formula; symmetry; system; method; remark; result; expt.
Fe₂PtPd; Pmmm, #47; -; r2SCAN+rVV10; -; net moment 1.75 μB/atom; -
Ca₃Hg₂; P4/mbm, #127; -0.75% biaxial strain in the (110) plane; CHGNet 0.3.0 (machine-learned potential); -; volume 30.7 Å³/atom; -
GaInSb2; P3m1; -; DFT-PBE; without LO-TO splitting; top optical phonon 195 cm-1; -
hexagonal lanthana; -; at 9 GPa; DFT-PBEsol; -; volume 14.9 Å³/atom; La2O3 (Ia-3) at ambient pressure: volume = 18.62 Å³/atom (diffraction)